Simulation summary

LiBi4Nb3O14 (C2/c) by OFR2 (remark: doubtful: it includes the strain energy of another functional's geometry) => ΔHf -2.1 eV per atom
C2H12N12O4 (C2/c), at 1 GPa by r2SCAN+D4 => mean atomic volume 9 Å³ per atom; vs experiment: C2H12N12O4 (C2/c) at ambient pressure: volume = 9.21 Å³/atom (173 K, diffraction)
B2PAs (P3m1) by HSE06@PBE => calculated Eg^dir 3.264 eV
wolframite-type MnMoO4, -0.75% biaxial strain in the (001) plane by LC-ωPBE => calculated bandgap 6.5 eV